Calculated properties

FeCo3 in #47, under uniaxial strain of -1% in the [010] direction / PBEsol / lattice parameter a: 2.478 angstrom / lattice parameter b: 3.440 angstrom / unit-cell edge length c: 4.953 angstrom / mass per unit volume: 9.150 g/cm³ / mean nearest-neighbor separation: 2.443 angstrom / minimum first-shell distance around Fe: 2.467 angstrom
YLuAl2O6 in #164, under uniaxial strain of +1.2% in the [0001] direction / r²SCAN / lattice parameter a: 3.398 angstrom / unit-cell edge length c: 11.57 angstrom / mass per unit volume: 5.937 g/cm³ / mean nearest-neighbor separation: 1.934 angstrom / minimum first-shell distance around Al: 1.824 angstrom / longest Al bond length in the first coordination shell: 1.962 angstrom
Bi4PO4I in C2/m, -2% biaxial strain in the (010) plane / PBEsol / lattice parameter a: 12.44 angstrom / lattice parameter b: 3.910 angstrom / unit-cell edge length c: 7.990 angstrom / mass per unit volume: 9.366 g/cm³ / mean nearest-neighbor separation: 2.412 angstrom / minimum first-shell distance around Bi: 2.208 angstrom
WCrSe4 in #187 / rev-vdW-DF2 / lattice parameter a: 3.254 angstrom / unit-cell edge length c: 12.91 angstrom / mass per unit volume: 7.738 g/cm³ / mean nearest-neighbor separation: 2.489 angstrom
Mg6ZnO7 in #166 / PBEsol / lattice parameter a: 2.985 angstrom / unit-cell edge length c: 51.11 angstrom / mass per unit volume: 4.083 g/cm³ / mean nearest-neighbor separation: 2.105 angstrom
AuInO2 in #99 / PBE+D3(BJ) / lattice parameter a: 3.980 angstrom / unit-cell edge length c: 3.552 angstrom / mass per unit volume: 10.14 g/cm³ / mean nearest-neighbor separation: 2.213 angstrom
TaVN2 in P-6 / PBE / lattice parameter a: 5.093 angstrom / unit-cell edge length c: 5.595 angstrom / mass per unit volume: 10.30 g/cm³ / mean nearest-neighbor separation: 2.047 angstrom / minimum first-shell distance around N: 2.023 angstrom / longest N bond length in the first coordination shell: 2.127 angstrom
PdCu5 in #12, +1.6% isotropic strain within the (010) plane / PBE / lattice parameter a: 13.59 angstrom / lattice parameter b: 2.644 angstrom / unit-cell edge length c: 4.549 angstrom / mass per unit volume: 9.071 g/cm³ / mean nearest-neighbor separation: 2.593 angstrom / minimum first-shell distance around Pd: 2.631 angstrom
berlinite AlPO4 in P3121, -2% biaxial strain in the (0001) plane / PBE / lattice parameter a: 4.955 angstrom / unit-cell edge length c: 11.25 angstrom / mass per unit volume: 2.540 g/cm³ / mean nearest-neighbor separation: 1.584 angstrom / minimum first-shell distance around P: 1.549 angstrom / longest P bond length in the first coordination shell: 1.550 angstrom; vs experiment: unstrained AlPO4 (P3121): a = 4.946, c = 10.953 Å (diffraction); unstrained AlPO4 (trigonal, P3121): density = 2.56 g/cm³ (single crystal, 298 K)
Li2NbBiO6 in #146, +1% isotropic strain within the (0001) plane / PBEsol / lattice parameter a: 5.439 angstrom / unit-cell edge length c: 30.51 angstrom / mass per unit volume: 5.248 g/cm³ / mean nearest-neighbor separation: 1.956 angstrom / minimum first-shell distance around O: 1.848 angstrom / longest O bond length in the first coordination shell: 2.321 angstrom
ordered W0.5Mo0.5Se2 in #51, -2% isotropic strain within the (100) plane / PBE+D3(BJ) / lattice parameter a: 12.84 angstrom / lattice parameter b: 3.212 angstrom / unit-cell edge length c: 5.563 angstrom / mass per unit volume: 8.621 g/cm³ / mean nearest-neighbor separation: 2.517 angstrom / minimum first-shell distance around W: 2.517 angstrom
spinel Sn3N4, at 9 GPa / r²SCAN / lattice parameter a: 8.916 angstrom / mass per unit volume: 7.724 g/cm³ / mean nearest-neighbor separation: 2.089 angstrom / minimum first-shell distance around N: 2.063 angstrom / longest N bond length in the first coordination shell: 2.155 angstrom / ΔV/V0: -4.239 %; vs experiment: Sn3N4 (Fd-3m) at ambient pressure: a = 9.037 Å (powder, neutron diffraction); Sn3N4 (γ, spinel, Fd-3m) at ambient pressure: density = 7.42 g/cm³
HfPdTe4 in P2/m / r²SCAN+rVV10 / lattice parameter a: 6.319 angstrom / lattice parameter b: 4.017 angstrom / unit-cell edge length c: 6.722 angstrom / mass per unit volume: 7.742 g/cm³ / mean nearest-neighbor separation: 2.768 angstrom / conventional unit cell angle β: 91.45 degrees
ordered Hf0.5Ti0.5SeTe, sheet, +1.5% uniaxial strain along the shortest lattice vector / PBE / lattice parameter a: 3.820 angstrom / lattice parameter b: 6.500 angstrom / mean nearest-neighbor separation: 2.672 angstrom / z_max − z_min of the atomic positions: 3.332 angstrom / minimum first-shell distance around Hf: 2.629 angstrom / longest Hf bond length in the first coordination shell: 2.912 angstrom
ordered Hf0.5Ti0.5RuO4 in #6, at 8 GPa / r²SCAN / lattice parameter a: 4.602 angstrom / lattice parameter b: 3.086 angstrom / unit-cell edge length c: 8.982 angstrom / mass per unit volume: 7.246 g/cm³ / mean nearest-neighbor separation: 1.941 angstrom / average distance from the Ru site to its 6 nearest neighbors: 1.957 angstrom
Fe6Co2PtNi3 in Pm, +2.4% biaxial strain in the (001) plane / PBE / lattice parameter a: 5.903 angstrom / lattice parameter b: 3.659 angstrom / unit-cell edge length c: 6.952 angstrom / mass per unit volume: 9.548 g/cm³ / mean nearest-neighbor separation: 2.487 angstrom / minimum first-shell distance around Fe: 2.444 angstrom
Ge2SeTe in P4/mmm, at 1.5 GPa / r²SCAN / lattice parameter a: 4.071 angstrom / unit-cell edge length c: 5.759 angstrom / mass per unit volume: 6.121 g/cm³ / mean nearest-neighbor separation: 2.879 angstrom / minimum first-shell distance around Te: 2.879 angstrom / longest Te bond length in the first coordination shell: 2.880 angstrom
PdTa2S5Se, sheet, +2% uniaxial strain along the shortest lattice vector / PBEsol / lattice parameter a: 3.313 angstrom / lattice parameter b: 18.08 angstrom / mean nearest-neighbor separation: 2.406 angstrom / z_max − z_min of the atomic positions: 3.579 angstrom / minimum first-shell distance around Pd: 2.316 angstrom / longest Pd bond length in the first coordination shell: 2.439 angstrom
LuNi2B2C in #139 / PBE / lattice parameter a: 3.477 angstrom / unit-cell edge length c: 10.54 angstrom / mass per unit volume: 8.498 g/cm³ / mean nearest-neighbor separation: 1.849 angstrom / minimum first-shell distance around C: 1.493 angstrom / longest C bond length in the first coordination shell: 1.493 angstrom; vs experiment: a = 3.464, c = 10.631 Å (diffraction)
K2NiF4-type Sr2SnO4 in #139, -2% isotropic strain within the (001) plane / r²SCAN / lattice parameter a: 3.982 angstrom / unit-cell edge length c: 12.82 angstrom / mass per unit volume: 5.847 g/cm³ / mean nearest-neighbor separation: 2.144 angstrom / minimum first-shell distance around O: 1.991 angstrom / longest O bond length in the first coordination shell: 2.090 angstrom; vs experiment: unstrained Sr2SnO4 (K2MgF4 type, I4/mmm): a = 4.037, c = 12.53 Å
InGa3Te4 in P3m1, +2% uniaxial strain along [1-100] / PBE+D3(BJ) / lattice parameter a: 4.196 angstrom / unit-cell edge length c: 16.69 angstrom / mass per unit volume: 5.511 g/cm³ / mean nearest-neighbor separation: 2.632 angstrom / minimum first-shell distance around In: 2.616 angstrom / longest In bond length in the first coordination shell: 2.829 angstrom
thortveitite-type In2Ge2O7 in #12, at 1.5 GPa / r²SCAN / lattice parameter a: 6.690 angstrom / lattice parameter b: 8.795 angstrom / unit-cell edge length c: 4.939 angstrom / mass per unit volume: 5.694 g/cm³ / mean nearest-neighbor separation: 1.814 angstrom / minimum first-shell distance around In: 2.120 angstrom; vs experiment: In2Ge2O7 (C2/m): a = 6.647, b = 8.773, c = 4.918 Å (300 K, X-ray diffraction, on the paper's own axes)
TaMo3Se8 in #187 / PBE+D3(BJ) / lattice parameter a: 3.317 angstrom / unit-cell edge length c: 25.35 angstrom / mass per unit volume: 7.565 g/cm³ / mean nearest-neighbor separation: 2.545 angstrom / minimum first-shell distance around Se: 2.535 angstrom / longest Se bond length in the first coordination shell: 2.574 angstrom
HfMn6Sn6 in #191, without spin polarization / PBE / lattice parameter a: 5.299 angstrom / unit-cell edge length c: 8.853 angstrom / mass per unit volume: 9.414 g/cm³ / mean nearest-neighbor separation: 2.702 angstrom; vs experiment: HfMn6Sn6 (P6/mmm): a = 5.449, c = 8.977 Å (300 K, neutron powder diffraction)
ScLuO3 in #156, under uniaxial strain of -3% in the [1-100] direction / PBEsol / lattice parameter a: 3.401 angstrom / unit-cell edge length c: 5.625 angstrom / mass per unit volume: 7.685 g/cm³ / mean nearest-neighbor separation: 2.114 angstrom / minimum first-shell distance around Sc: 2.041 angstrom / longest Sc bond length in the first coordination shell: 2.102 angstrom
Nb2TiRuO8 in #10 / PBE / lattice parameter a: 4.746 angstrom / lattice parameter b: 3.023 angstrom / unit-cell edge length c: 9.549 angstrom / mass per unit volume: 5.608 g/cm³ / mean nearest-neighbor separation: 1.979 angstrom / conventional unit cell angle β: 90.47 degrees
LaPt5 in #191, under uniaxial strain of -0.8% in the [1-100] direction / r²SCAN / lattice parameter a: 5.394 angstrom / unit-cell edge length c: 4.414 angstrom / mass per unit volume: 16.54 g/cm³ / mean nearest-neighbor separation: 2.765 angstrom / minimum first-shell distance around Pt: 2.697 angstrom / longest Pt bond length in the first coordination shell: 2.721 angstrom; vs experiment: unstrained LaPt5 (Cu5Ca type, P6/mmm): a = 5.386, c = 4.378 Å
B2 ScAg in #221 / PBE / lattice parameter a: 3.436 angstrom / mass per unit volume: 6.256 g/cm³ / mean nearest-neighbor separation: 2.976 angstrom; vs experiment: a = 3.412 Å (diffraction)
ordered In0.5Ga0.5S in #156 / r²SCAN+D3(BJ) / lattice parameter a: 3.712 angstrom / unit-cell edge length c: 15.94 angstrom / mass per unit volume: 4.340 g/cm³ / mean nearest-neighbor separation: 2.428 angstrom
InGaSe2 in P-3m1, +1.2% biaxial strain in the (0001) plane / PBE+D3(BJ) / lattice parameter a: 3.940 angstrom / unit-cell edge length c: 16.29 angstrom / mass per unit volume: 5.192 g/cm³ / mean nearest-neighbor separation: 2.582 angstrom / minimum first-shell distance around Ga: 2.532 angstrom / longest Ga bond length in the first coordination shell: 2.626 angstrom
TiWGe in #189, +0.5% isotropic strain within the (11-20) plane / r²SCAN / lattice parameter a: 7.044 angstrom / unit-cell edge length c: 3.323 angstrom / mass per unit volume: 10.67 g/cm³ / mean nearest-neighbor separation: 2.593 angstrom / minimum first-shell distance around W: 2.497 angstrom / longest W bond length in the first coordination shell: 2.618 angstrom
sulvanite-type Cu3TaSe4, under uniaxial strain of +0.8% in the [111] direction / r²SCAN / lattice parameter a: 5.674 angstrom / mass per unit volume: 6.250 g/cm³ / mean nearest-neighbor separation: 2.445 angstrom / minimum first-shell distance around Se: 2.442 angstrom / longest Se bond length in the first coordination shell: 2.457 angstrom / average transverse strain: -0.207 %; vs experiment: unstrained Cu3TaSe4 (P-43m): a = 5.661 Å (single crystal, 298 K, single-crystal X-ray diffraction)